First-principles data

* Ru2Hf2C3 (space group C2/m, No. 12), +2.25% uniaxial strain along [001]: DFT (r2SCAN) volume 12.5 Å³ per atom
* Tl3ClBr2 (space group P-3m1, No. 164): DFT (LDA) (remark: doubtful) hole mass (harmonic mean over directions) 0.321 m_e
* KFeO6I (space group P312, No. 149), at 5 GPa: PBEsol+U (remark: doubtful) volume 13.7 Å³ per atom
* Ni4InSn2Sb (space group Pmm2): PET-OMat-S (machine-learned potential) lowest optical phonon at the zone centre (negative if imaginary) 58.91 cm⁻¹
* Pb4SnSe2Te3 (space group R-3m, No. 166): PET-OMat-S (machine-learned potential) shear modulus (Hill average) 19.37 GPa, Young's modulus (Hill average) 50.04 GPa, elastic constant C11 65.43 GPa, elastic constant C12 23.71 GPa, elastic constant C13 32.46 GPa, elastic constant C33 52.97 GPa
* YPd2Mg3 (space group P6/mmm, No. 191): hybrid DFT (HSE06) volume 20.1 Å³ per atom
* Hf2NiCu3AlGa (space group P3m1, No. 156): DFT (r2SCAN) lattice constant a 4.139 Å, lattice constant c 15.81 Å, density 9.953 g/cm³, mean distance to the nearest neighbour 2.515 Å, shortest distance from Ga to its first shell of neighbours 2.460 Å, longest distance from Ga to its first shell of neighbours 2.520 Å
* corundum-type Mg4Nb2O9: DFT (r2SCAN) volume 10.7 Å³ per atom [lab value: volume 10.79 Å³/atom (diffraction)]
* W3TaB4 (space group Amm2), +3% biaxial strain in the (100) plane: DFT-PBEsol volume 10.9 Å³ per atom
* Ca2ZnNSb (space group P2_1/m, No. 11), +1% biaxial strain in the (100) plane, other dimensions held: SCAN0 calculated smallest direct gap 2.261 eV
* Au5Al (space group P4/mmm), +0.8% biaxial strain in the (001) plane: EAM (force field) energy relative to the unstrained cell 0.409 meV/atom, mean in-plane stress, positive in tension 0.499 GPa
* HfVMo2N4 (space group P3m1), +1% biaxial strain in the (0001) plane: DFT (r2SCAN) volume 10.3 Å³ per atom
* MgLaAgSi2 (space group I-4m2): DFT (r2SCAN) lattice constant a 4.309 Å, lattice constant c 10.97 Å, density 5.336 g/cm³, mean distance to the nearest neighbour 2.661 Å
* Sc2ZnSb4 (space group P-4m2, No. 115), +0.8% biaxial strain in the (001) plane: DFT-PBEsol volume 23.5 Å³ per atom
* CaCo3V4O12 (space group Im-3, No. 204): DFT-PBEsol (remark: doubtful) formation energy -2.03 eV per atom
* Nb3TaRu4 (space group P4/mmm): DFT-PBEsol bulk modulus 249 GPa
* Cs2H2Te (space group C2/c, No. 15), -1% biaxial strain in the (010) plane: hybrid DFT (HSE06) longest distance from Cs to its first shell of neighbours 4.611 Å, strain normal to the (010) plane 0.928 %
* C2H6Hg2O6S2 (space group C2/c), at 6 GPa: r2SCAN+D3(BJ) hole mass (harmonic mean over directions) 1.639 m_e
* In4C3 (space group R-3m, No. 166): TM calculated band gap 0.00 eV
* Au2Sn3Pb (space group Pn-3m): PET-OMat-S (machine-learned potential) lowest optical phonon at the zone centre (negative if imaginary) 14.85 cm⁻¹
* CaAu4In2 (space group I4/mmm, No. 139), -1% biaxial strain in the (100) plane: DFT (r2SCAN) lattice constant c 5.707 Å, density 12.20 g/cm³, mean distance to the nearest neighbour 2.843 Å, shortest distance from Au to its first shell of neighbours 2.796 Å, longest distance from Au to its first shell of neighbours 3.041 Å, strain normal to the (100) plane 1.048 %
* Ag2Zn5Al (space group Pbam, No. 55): DFT (r2SCAN) density 7.778 g/cm³, mean distance to the nearest neighbour 2.696 Å, lattice constant a 5.806 Å, lattice constant b 10.79 Å, lattice constant c 3.881 Å, shortest distance from Ag to another atom 2.695 Å
* CoPd2PtTe6 (space group R-3, No. 148), at 1 GPa: rev-vdW-DF2 density of states within about 0.2 eV of the Fermi level 0.492 states/eV per atom
* TlVF8 (space group Amm2, No. 38), -1% uniaxial strain along [001]: BEEF-vdW calculated smallest direct gap 2.321 eV